Simulation summary

## cubic Tl2PtCl6 (space group Fm-3m, cubic)
PET-OMat-S (machine-learned potential) results
average volume per atom: 29 Å3/atom
measured: volume 25.79 Å³/atom (diffraction)

## orthorhombic ZrSSe (space group Cmc21, orthorhombic)
rVV10 results
average volume per atom: 25 Å3/atom

## Sr2MgBiP (space group Cmc21)
DFT (PBEsol) results
average volume per atom: 30 Å3/atom

## monoclinic ordered Ga0.25Al0.75P0.75Sb0.25 (space group Cm, monoclinic)
SevenNet-l3i5 (machine-learned potential) results
average volume per atom: 23 Å3/atom

## monoclinic AgCuNiSn (space group P21/m, monoclinic)
r2SCAN meta-GGA results
average volume per atom: 15 Å3/atom

## monoclinic Ba2CuAg3O4 (space group C2/m, monoclinic)
r2SCAN meta-GGA results
average volume per atom: 18 Å3/atom

## monoclinic W2CoRuCu3Ni (space group C2/m, monoclinic)
HSE06 hybrid DFT results
remark: doubtful
average volume per atom: 13 Å3/atom

## Ca2MgInO (space group P4/mmm)
r²SCAN+D3(BJ) results
average volume per atom: 20 Å3/atom

## BaSrPt2Al3 (space group Cm)
r²SCAN+SOC results
average volume per atom: 23 Å3/atom

## hexagonal InYGa (space group P-62m, hexagonal)
BEEF-vdW results
average volume per atom: 24 Å3/atom

## rhombohedral ordered Ba0.25Ca0.75Zr0.5Ti0.5O3 (space group R3m, rhombohedral)
rigid-ion Morse (force field) results
average volume per atom: 13 Å3/atom

## chalcopyrite CuBS2
MACE-MPA-0 (machine-learned potential) results
average volume per atom: 14 Å3/atom

## triclinic ordered MgAs0.5P3.5 (space group P1, triclinic)
DFT (PBEsol) results
average volume per atom: 20 Å3/atom

## Pb2SO5 (space group C2/m)
DFT (PBEsol) results
average volume per atom: 16 Å3/atom
measured: volume 15.61 Å³/atom (diffraction)

## TiNi3 (space group P63/mmc)
MEAM (force field) results
average volume per atom: 12 Å3/atom

## NiPdPt6Ge4 (space group Pm)
optB88-vdW results
average volume per atom: 16 Å3/atom

## SrCu3 (space group P63/mmc)
DFT (PBEsol) results
average volume per atom: 19 Å3/atom

## hexagonal VNiGa (space group P63/mmc, hexagonal)
DFT (PBEsol) results
average volume per atom: 12 Å3/atom

## tetragonal SrNiGa3 (space group I4mm, tetragonal)
DFT (PBEsol) results
average volume per atom: 19 Å3/atom

## cubic HfNb3Rh12 (space group Im-3m, cubic)
PET-OMAD-S (machine-learned potential) results
average volume per atom: 14 Å3/atom

## tetragonal AgBiF4 (space group P4/mmm, tetragonal)
rMS-RPBEl results
average volume per atom: 16 Å3/atom

## orthorhombic Cu2CdGeSe4 (space group Fmm2, orthorhombic)
AM05 results
average volume per atom: 23 Å3/atom

## TiRhZn (space group P-3m1)
r2SCAN meta-GGA results
average volume per atom: 14 Å3/atom

## ScAlGe (space group Cmcm)
r2SCAN meta-GGA results
average volume per atom: 18 Å3/atom